Simulation summary

According to GFN1-xTB (tight binding), h-BN (+0.8% strain applied along the [1-100] axis) has a volume of 9.2 Å³ per atom. Measurements on unstrained BN (P63/mmc) find a volume of 9.04 Å³/atom (diffraction). According to PBE+D3(BJ), BiSbS3 (R3m) (+3% strain applied along the [1-100] axis) has a mean transverse strain of -0.982 %. According to GGA-PBEsol, Ta2NbN3 (Pmm2) has a lattice constant a of 2.892 Å, a lattice constant b of 8.982 Å, a lattice constant c of 5.186 Å, a density of 12.25 g/cm³, a mean distance to the nearest neighbour of 2.071 Å and a shortest distance from Ta to its first shell of neighbours of 2.026 Å. At the GGA-PBE level, LiTi2Te4 (Fd-3m) shows a largest spin moment on one atom of 0.458 μB.